{"compound": "Sn4AuTe5", "space_group": "No. 139", "method": "r²SCAN+rVV10", "avg. Bader charge (Au) [e]": -0.14, "avg. Bader charge (Sn) [e]": 0.67, "avg. Bader charge (Te) [e]": -0.51}
{"compound": "LaP5O14", "space_group": "P21/c", "method": "r²SCAN", "O 2p PDOS per atom integrated over occupied states": 4.9, "mean energy of the filled oxygen 2p states measured from the valence band edge [eV]": -2.93}
{"compound": "Ru", "space_group": "No. 166", "method": "r²SCAN", "calculated band gap [eV]": 0.00, "expt.": "Ru (P63/mmc): band gap = 0 eV (a metal, no gap)"}
{"compound": "Sn2Ca6NSe", "space_group": "No. 225", "method": "r²SCAN+rVV10", "ratio of absorption cross-section to particle volume for a small sphere suspended in water at wavelengths of 400 to 700 nm [μm²/μm³]": 9.1, "ratio of absorption cross-section to particle volume for a small sphere suspended in water at wavelengths of 700 to 1350 nm [μm²/μm³]": 5.1}
{"compound": "cubic WSnO4", "method": "r²SCAN", "electric field gradient Vzz at Sn [×10²¹ V/m²]": -21.1, "η of the EFG at Sn": 0.00, "electric field gradient Vzz at W [×10²¹ V/m²]": 3.68, "η of the EFG at W": 0.00}
{"compound": "simple hexagonal Sn", "method": "r²SCAN", "ρ × λ (worst axis) [×10⁻¹⁶ Ω m²]": 7.52}
{"compound": "Zn2IrLa", "space_group": "No. 160", "method": "r²SCAN", "width of the photon-energy range with hyperbolic dispersion [eV]": 0.00, "average interband ε₂ between 800 and 2500 nm": 39}
{"compound": "RhNiBiO6", "space_group": "No. 102", "method": "r²SCAN+U shifted to the HSE06 gap", "static refractive index n(0)": 3.40, "ε∞": 11.6, "refractive index at a wavelength of 589 nm": 3.23, "long-wavelength birefringence": 0.183, "birefringence at 589 nm": 1.209, "absorption threshold for vertical transitions at α = 1 μm⁻¹ [eV]": 1.18}
{"compound": "Co3CuRb2F12", "space_group": "No. 2", "method": "r²SCAN+U", "Rb 4p PDOS per atom integrated over occupied states": 6.0, "mean energy of the filled rubidium 4p states measured from the valence band edge [eV]": -9.59, "Cu 3d PDOS per atom integrated over occupied states": 9.1, "mean energy of the filled copper 3d states measured from the valence band edge [eV]": -2.11, "Co 3d PDOS per atom integrated over occupied states": 6.8, "mean energy of the filled cobalt 3d states measured from the valence band edge [eV]": -4.66}
{"compound": "MoRbCsSe4", "space_group": "No. 11", "method": "r²SCAN+rVV10 shifted to the HSE06 gap", "static refractive index n(0)": 2.46, "ε∞": 6.05, "refractive index at a wavelength of 589 nm": 3.30, "long-wavelength birefringence": 0.090, "birefringence at 589 nm": 0.494, "absorption threshold for vertical transitions at α = 1 μm⁻¹ [eV]": 1.97}
{"compound": "WN", "space_group": "No. 62", "method": "r²SCAN", "R at λ = 450 nm [%]": 50, "R at λ = 550 nm [%]": 55, "R at λ = 633 nm [%]": 60, "R at λ = 650 nm [%]": 60}
{"compound": "TlAg3ZrSe4", "space_group": "P-43m", "method": "r²SCAN+rVV10", "VB1–VB2 splitting [eV]": 0.00}
{"compound": "Ga5CrHf", "space_group": "No. 123", "method": "r²SCAN", "d ln M/d ln V": 1.56, "bulk modulus B [GPa]": 96.4}
{"compound": "C24H34N2O12", "space_group": "No. 2", "method": "r²SCAN+rVV10", "b-axis hole effective mass [m₀]": 3.3}
{"compound": "ZrCu2TeSeS", "space_group": "No. 12", "method": "r²SCAN", "electric field gradient Vzz at Zr [×10²¹ V/m²]": 4.44, "η of the EFG at Zr": 0.43, "size of the Zr NMR quadrupolar coupling CQ [MHz]": 18.9, "max. NQR freq. (Zr) [MHz]": 5.49, "electric field gradient Vzz at Te [×10²¹ V/m²]": -12.1, "η of the EFG at Te": 0.34}
{"compound": "Ga2Pd3Mn", "space_group": "No. 123", "method": "r²SCAN", "magnetization M [μB per atom]": 0.00}
{"compound": "La4SbTe3", "space_group": "Cmmm", "method": "r²SCAN+rVV10", "CIE L*": 54, "colour parameter a*": 2, "CIELAB b*": -6, "CIELAB chroma C*": 7}
{"compound": "Ag6PtPd5", "space_group": "No. 71", "method": "r²SCAN", "average interband ε₂ between 800 and 2500 nm": 17}
{"compound": "ordered AgGa0.25Al1.75", "space_group": "No. 164", "method": "r²SCAN", "real part of the dielectric function at 633 nm": -30, "ε″(633 nm)": 25}
{"compound": "UOAt", "space_group": "No. 129", "method": "r²SCAN+rVV10", "density-of-states mass of conduction electrons [m₀]": 1.2, "Nc at 300 K [cm⁻³]": 3.2e+19, "energy difference from the first conduction band to the next with the same spin [eV]": 0.04, "spin splitting between the conduction band edges [eV]": 0.31, "hole effective mass mp* [m₀]": 3.8, "DOS effective mass m*_DOS (holes) [m₀]": 3.9}
{"compound": "Mn12Zn4CN3", "space_group": "P4/mmm", "method": "r²SCAN", "mean atomic volume [Å3/atom]": 12.4}
{"compound": "CuAgBr2", "space_group": "No. 8", "method": "r²SCAN+rVV10", "effective electron mass in the a direction [m₀]": 0.32, "electron effective mass me* along the b direction [m₀]": 0.37, "out-of-plane (⊥ ab) electron effective mass m* [m₀]": 0.48}
{"compound": "C12H14Br2I4N2Pb", "space_group": "P21/c", "method": "r²SCAN+rVV10", "mean atomic volume [Å3/atom]": 15.9}
{"compound": "Cs2Cu(SeO4)2·4H2O", "space_group": "P21/c", "method": "r²SCAN", "elastic modulus c11 [GPa]": 36.9, "elastic modulus c12 [GPa]": 11.6, "elastic modulus c13 [GPa]": 15.3, "elastic modulus c22 [GPa]": 30.5, "elastic modulus c23 [GPa]": 20.8, "elastic modulus c33 [GPa]": 40.7}
{"compound": "Hf3Gd4O12", "space_group": "No. 2", "method": "r²SCAN", "conduction-band effective mass at 11° from [01−1] [m₀]": 1.6, "conduction-band effective mass 21° off the ac-plane normal [m₀]": 2.0, "electron eff. mass (12° off the (100) normal) [m₀]": 3.4}
{"compound": "fluorite-type CuAl2", "space_group": "Fm-3m", "method": "r²SCAN", "calculated band gap [eV]": 0.00, "expt.": "CuAl2 (CuAl2 type, I4/mcm): band gap = 0 eV (a metal, no gap)"}
{"compound": "CaLaGa2", "space_group": "Fm-3m", "method": "r²SCAN", "unscreened plasma energy of the conduction electrons [eV]": 5.01, "position of the lowest plasmon resonance [eV]": 11.25, "solar absorptance αs (opaque) [%]": 38, "luminous transmittance T_lum for a 10 nm thin film [%]": 15, "average interband ε₂ between 800 and 2500 nm": 18}
{"compound": "C5H4N2O4Zn", "space_group": "No. 14", "method": "r²SCAN+rVV10", "Pugh's ratio B/G": 2.46, "longitudinal sound velocity [km/s]": 4.68, "S-wave velocity VS [km/s]": 2.41, "mean sound velocity vm [km/s]": 2.69, "Debye temperature TD [K]": 375, "glass limit of κ_lat [W m-1 K-1]": 1.2}
{"compound": "Sr2PAt", "space_group": "R-3m", "method": "r²SCAN+rVV10", "density-of-states mass of conduction electrons [m₀]": 1.1, "Nc at 300 K [cm⁻³]": 2.9e+19, "energy separation to the next conduction band [eV]": 1.17, "hole effective mass mp* [m₀]": 2.9, "DOS effective mass m*_DOS (holes) [m₀]": 4.9, "effective density of states at the valence band edge at 300 K [cm⁻³]": 2.7e+20}
{"compound": "Pd5Bi2Sb2", "space_group": "C2/m", "method": "r²SCAN", "unscreened plasma energy of the conduction electrons [eV]": 4.79, "lowest principal unscreened plasma frequency [eV]": 4.39, "position of the lowest plasmon resonance [eV]": 10.48, "plasmonic FOM (−Re ε/Im ε) at 633 nm": 0.37, "solar absorptance αs (opaque) [%]": 34, "luminous transmittance T_lum for a 10 nm thin film [%]": 23}
{"compound": "C12H9Cl2NO4", "space_group": "No. 2", "method": "r²SCAN+rVV10", "N 2p PDOS per atom integrated over occupied states": 3.2, "mean energy of the filled nitrogen 2p states measured from the valence band edge [eV]": -6.95, "Cl 3p PDOS per atom integrated over occupied states": 5.1, "mean energy of the filled chlorine 3p states measured from the valence band edge [eV]": -3.61}
{"compound": "In2NiSc", "space_group": "No. 63", "method": "r²SCAN", "width of the photon-energy range with hyperbolic dispersion [eV]": 0.00, "average interband ε₂ between 800 and 2500 nm": 29}